Computed values

[DFT-r2SCAN] Bi2O2Se [#139], ε_biax = +1.5% in the (001) plane: mean electron effective mass = 0.18 m_e; vs experimental value: unstrained Bi2O2Se (body-centred tetragonal, I4/mmm): electron mass = 0.14 m_e (single crystal, in the basal plane, 10 K, ARPES)
[DFT-PBEsol] B2AsSb [#160], uniaxial [0001] strain of +1.5%, laterally clamped: mean electron effective mass = 0.30 m_e